Calculated properties

Within DFT (PBEsol), Pd$_{5}$FeSb (space group P4/mmm, No. 123) is found to have a net spin moment of 0.00 μB per atom. Within DFT (PBEsol), RhCo$_{2}$PdO$_{6}$ (space group R3, No. 146) (R3-ordered, unlike-pair fraction 75%) is found to have a net spin moment of 0.09 μB per atom. Within OFR2, CuUAs$_{2}$ (space group P4/nmm, No. 129) is found to have a net spin moment of 0.55 μB per atom. In the lab, it shows a saturation moment per atom of 0.3175 μB (single crystal, magnetisation). Pd$_{3}$RhFe$_{4}$ (space group P4/mmm, No. 123) was studied in HISS, where its net spin moment equals 1.94 μB per atom. Within optPBE-vdW, NiRu$_{2}$FeLa$_{2}$ (space group C2/m, No. 12) is found to have a net spin moment of 0.42 μB per atom. Within DFT (PBEsol), Ni$_{3}$Fe$_{5}$ (space group Cmmm, No. 65) is found to have a net spin moment of 1.74 μB per atom. Experimentally, Fe0.625Ni0.375 (alloy) has a saturation moment per atom of 1.914 μB (2 K, mean moment, mainly fcc). Within DFT (PBEsol), SnRh$_{2}$Cr (space group Fm-3m, No. 225) is found to have a net spin moment of 0.97 μB per atom. Within HSE12s, RuCaSr$_{2}$O$_{6}$ (space group I4/m, No. 87) (-2.4% (001) biaxial strain) is found to have a net spin moment of 0.20 μB per atom. Within HSE06 hybrid DFT, FeSi-type chromium monogermanide (+0.75% [111] uniaxial strain) is found to have a net spin moment of 1.79 μB per atom. Within HSE06 hybrid DFT, RhCo3Ni2Ga6 (space group I4/mmm) (on the lattice of RhCo3Ni2Al6) (remark: doubtful) is found to have a net spin moment of 0.37 μB per atom. Co$_{2}$BaGe (space group P6$_{3}$/mmc, No. 194) (under an applied pressure of 3 GPa) was studied in DFT-LDA (remark: doubtful), where its net spin moment equals 0.22 μB per atom. Fe$_{2}$BiScO$_{6}$ (space group R3, No. 146) (FM spin arrangement) was studied in HISS, where its net spin moment equals 1.00 μB per atom. Within r2SCAN meta-GGA, MoTiHf$_{2}$O$_{8}$ (space group C2/m, No. 12) is found to have a net spin moment of 0.17 μB per atom. Within DFT (PBEsol), RuCuAl (space group Imma) (+1% uniaxial strain along [001], other dimensions held) is found to have a net spin moment of 0.16 μB per atom. Within DFT (PBEsol), AlPu$_{3}$ (space group P4mm, No. 99) (+1.2% (001) biaxial strain) is found to have a net spin moment of 0.00 μB per atom. Within r2SCAN meta-GGA, TiMnCo4 (space group F-43m) (remark: doubtful) is found to have a net spin moment of 1.54 μB per atom. Within HSE06 hybrid DFT, double perovskite RuLa$_{2}$LiO$_{6}$ (-2.4% (001) biaxial strain) is found to have a net spin moment of 0.30 μB per atom. TiBrI2 (space group Ama2) (+3% uniaxial strain along [010]) was studied in HSE06+D3(BJ), where its net spin moment equals 0.25 μB per atom. Within DFT (PBEsol), IrCo$_{3}$N (space group Pm-3m, No. 221) (remark: doubtful) is found to have a net spin moment of 0.93 μB per atom. B2 ZnEr (with the lattice vectors of YZn) was studied in r2SCAN meta-GGA, where its net spin moment equals 1.44 μB per atom. Within vdW-DF-cx, CoLaGe (space group P4/nmm, No. 129) (FM spin arrangement) is found to have a net spin moment of 0.12 μB per atom. CrPd9Ag2 (space group P4/mmm) (spins alternating (100) planes) was studied in DFT (PBEsol) (remark: doubtful), where its net spin moment equals 0.00 μB per atom. Within r2SCAN meta-GGA, Ni$_{5}$Rh$_{4}$ (space group I4/mmm, No. 139) is found to have a net spin moment of 0.83 μB per atom. Within r2SCAN-L, Ir$_{7}$Fe (space group Fm-3m, No. 225) is found to have a net spin moment of 0.00 μB per atom.